Simulation summary

Crystal & Symmetry & Method & Incompressibility [GPa] & experimental value \\
\hline
Mg3Si(BO3)2(CO3)2 & C2 & r²SCAN+rVV10 & 160 & - \\
Mg3Sb2 & P-3m1 & r²SCAN & 46 & bulk modulus 36.4 GPa (resonant ultrasound spectroscopy) \\
orthorhombic ReO2 & - & GGA-PBEsol & 303 & - \\
NdSi3O & P-3m1 & r²SCAN+rVV10 & 103 & - \\
Au3Ge2Si3P6 & I-43m & r²SCAN & 93 & - \\
Li4CuZnSi2 & I-42d & r²SCAN & 67 & - \\
SrThV2O8 & Pc & r²SCAN & 87 & - \\
LaThSe2 & P4/mmm & GGA-PBEsol & 95 & - \\
Ru2ZnB & P-6m2 & r²SCAN & 233 & - \\
Mo3O7F2 & Amm2 & GGA-PBEsol & 189 & - \\
Sc3GaB & Pm-3m & GGA-PBEsol & 82 & - \\
Cs2Cr3Hf4Si3O24 & C2 & r²SCAN & 88 & - \\
Cr3BO6 & Pnma & r²SCAN+U & 219 & - \\
TiRuAs & P-62m & r²SCAN+rVV10 & 213 & - \\
TlAg4In3S8 & P-4m2 & r²SCAN+rVV10 & 62 & - \\
V3BN & Pnma & r²SCAN & 279 & - \\
AgTe & Pbca & r²SCAN+rVV10 & 51 & - \\
Al2MoN4 & I-42d & r²SCAN & 188 & - \\
AgO2 & P4_2/mnm & r²SCAN & 161 & - \\
Sr2Rh3Ir2B4 & Fddd & r²SCAN & 174 & - \\
Ag2MgSiS4 & Pmn2_1 & r²SCAN & 60 & - \\
AlSnF5 & P2/c & r²SCAN & 21 & - \\
LuCu2InTe4 & I-4 & r²SCAN & 48 & - \\
CaGa2Si2As2 & P-3m1 & r²SCAN+rVV10 & 73 & - \\